Calculations on ordered Ta0.75Nb0.25N in C2, monoclinic (+3.38% [010]/[100] shear strain) with SevenNet-0 (machine-learned potential) yield a strain energy E_s of 5.288 meV per atom and a shear stress of 4.519 GPa. With MACE-MPA-0 (machine-learned potential), we obtain for Ag2Al2SeS3 in C2 (-1.5% biaxial strain in the (001) plane) a volume of 22.4 A^3/atom. Calculations on HfTaVN3 in P3m1, trigonal with DFT-PBEsol yield a volume of 10.1 A^3/atom. With DFT (LDA), we obtain for CdHgSeTe in R3m (+1% uniaxial strain along [0001]) a calculated E_g of 0.00 eV. With DFT (LDA), we obtain for ordered Co2Si0.25Ge0.75 in P-6m2, hexagonal an average DOS within approximately ±0.4 eV of the Fermi level of 1.271 states/eV per atom. With DFT-PBE, we obtain for Na6Sn2S7 in C2/c (-0.75% biaxial strain in the (100) plane) a longest Sn–X distance (X = first-shell neighbor) of 2.468 Å and an ε_zz (z normal to the (100) plane) of 1.126 %. Calculations on Tb5Eu3Pt2In2 in F-43m with PBE+U yield an a of 14.10 Å. Calculations on NbCoNiAl in P4mm with PET-OMat-S (machine-learned potential) yield a C44 of 113.5 GPa, a Hill-averaged Poisson ratio of 0.299, a longitudinal acoustic velocity (polycrystalline average) of 6.194 km s⁻¹, a transverse elastic wave velocity in the polycrystal of 3.319 km s⁻¹ and an elastic Debye temperature θ_D of 468.8 K. Calculations on HfTi3N4 in Cmmm with vdW-DF-C09 yield a formation energy of -2.23 eV per atom. Calculations on ordered Mg0.5Zn0.5O in Pm, monoclinic with DFT-PBE yield an electron effective mass m* of 0.27 m_0. With DFT-PBEsol, we obtain for Li2TiF6 in P42/mnm (-4.5% biaxial strain in the (001) plane) an a of 4.433 Å, a c of 9.179 Å, a crystal density of 3.236 g/cm³, an average nearest-neighbour interatomic distance of 1.871 Å, a shortest center-to-vertex distance in the Ti coordination polyhedron of 1.849 Å and a longest Ti–X distance (X = first-shell neighbor) of 1.873 Å. In experiments on unstrained Li2TiF6 (P42/mnm), a = 4.63, c = 8.935 Å (diffraction). Calculations on B2 RuGa in Pm-3m, cubic with SevenNet-l3i5 (machine-learned potential) yield a longitudinal acoustic velocity (polycrystalline average) of 4.921 km s⁻¹, a transverse elastic wave velocity in the polycrystal of 1.838 km s⁻¹ and an elastic Debye temperature θ_D of 257.8 K.